Calculated properties

WSe3 (Pm-3m, no. 221) | GGA-PBE | density: 5.796 g/cm³ | mean distance to the nearest neighbour: 2.470 Å | lattice constant a: 4.940 Å | mean distance from the Se site to its 2 nearest neighbours: 2.470 Å
TiHfSr2O6 (P4mm, no. 99) | GGA-PBE | density: 6.234 g/cm³ | lattice constant a: 4.042 Å | lattice constant c: 8.114 Å | mean distance from the Hf site to its 6 nearest neighbours: 2.057 Å
Ta4NbC5 (R-3m) | r²SCAN | density: 13.03 g/cm³ | mean distance to the nearest neighbour: 2.230 Å | lattice constant a: 3.161 Å | lattice constant c: 38.72 Å | mean distance from the Nb site to its 6 nearest neighbours: 2.248 Å
Hf2Ta3C5 (C2/m, no. 12) | GGA-PBE | density: 13.64 g/cm³ | mean distance to the nearest neighbour: 2.251 Å | lattice constant a: 10.14 Å | lattice constant b: 4.548 Å | lattice constant c: 7.164 Å | β of the conventional cell: 135.0 °
BiNaS2 (R-3m, no. 166) | GGA-PBE | density: 5.034 g/cm³ | mean distance to the nearest neighbour: 2.878 Å | lattice constant a: 4.069 Å | lattice constant c: 20.44 Å | mean distance from the Na site to its 6 nearest neighbours: 2.952 Å
Li2SbTaO6 (R3, no. 146) | GGA-PBE | density: 5.840 g/cm³ | mean distance to the nearest neighbour: 2.003 Å | lattice constant a: 5.283 Å | lattice constant c: 14.56 Å | mean distance from the Sb site to its 6 nearest neighbours: 2.022 Å
rock-salt SnSe (Fm-3m, no. 225), -1% biaxial strain in the (001) plane | GGA-PBEsol | density: 6.376 g/cm³ | mean distance to the nearest neighbour: 2.941 Å | shortest distance from Sn to its first shell of neighbours: 2.941 Å | longest distance from Sn to its first shell of neighbours: 2.975 Å | strain normal to the (001) plane: 0.153 % [experiment: unstrained SnSe (orthorhombic, Pnma): density = 6.179 g/cm³ (300 K)]
B2 NiAl (Pm-3m) | GGA-PBE | density: 5.876 g/cm³ | mean distance to the nearest neighbour: 2.505 Å | lattice constant a: 2.893 Å | mean distance from the Ni site to its 8 nearest neighbours: 2.505 Å [experiment: density = 5.86 g/cm³, a = 2.881 Å (B2)]
Lu2SSe2 (P-6m2, no. 187) | GGA-PBE | density: 6.344 g/cm³ | mean distance to the nearest neighbour: 2.717 Å | lattice constant a: 4.280 Å | lattice constant c: 8.909 Å | mean distance from the Lu site to its first shell of neighbours: 2.788 Å
SnCuCsN2 (P-4m2, no. 115) | GGA-PBEsol | density: 5.823 g/cm³ | mean distance to the nearest neighbour: 2.345 Å | lattice constant a: 3.761 Å | lattice constant c: 6.917 Å | mean distance from the Cu site to its 4 nearest neighbours: 2.177 Å
Sr3P4 (Fdd2, no. 43) | GGA-PBEsol | density: 3.649 g/cm³ | mean distance to the nearest neighbour: 2.572 Å | lattice constant a: 14.14 Å | lattice constant b: 17.20 Å | lattice constant c: 5.790 Å | mean distance from the P site to its first shell of neighbours: 2.252 Å [experiment: a = 14.3, b = 17.372, c = 5.839 Å (on the paper's own axes)]
Ag3PO3 (R3c) | GGA-PBEsol | density: 7.232 g/cm³ | mean distance to the nearest neighbour: 1.910 Å | lattice constant a: 7.958 Å | lattice constant c: 10.11 Å | mean distance from the P site to its 3 nearest neighbours: 1.581 Å
CdSnO2 (P4/nmm, no. 129) | rev-vdW-DF2 | density: 6.641 g/cm³ | mean distance to the nearest neighbour: 2.241 Å | lattice constant a: 4.053 Å | lattice constant c: 8.011 Å | mean distance from the Cd site to its 4 nearest neighbours: 2.223 Å
Nb4TaC5 (C2/m, no. 12) | GGA-PBEsol | density: 9.260 g/cm³ | mean distance to the nearest neighbour: 2.211 Å | lattice constant a: 10.43 Å | lattice constant b: 3.142 Å | lattice constant c: 7.703 Å | β of the conventional cell: 119.5 °
InGaO2 (Cmmm) | GGA-PBE | density: 4.692 g/cm³ | mean distance to the nearest neighbour: 2.018 Å | lattice constant a: 9.723 Å | lattice constant b: 9.947 Å | lattice constant c: 3.170 Å | mean distance from the In site to its 4 nearest neighbours: 2.753 Å
Mg5S3SeTe (R3m, no. 160) | GGA-PBEsol | density: 2.799 g/cm³ | mean distance to the nearest neighbour: 2.498 Å | lattice constant a: 4.135 Å | lattice constant c: 50.98 Å | mean distance from the Mg site to its 4 nearest neighbours: 2.543 Å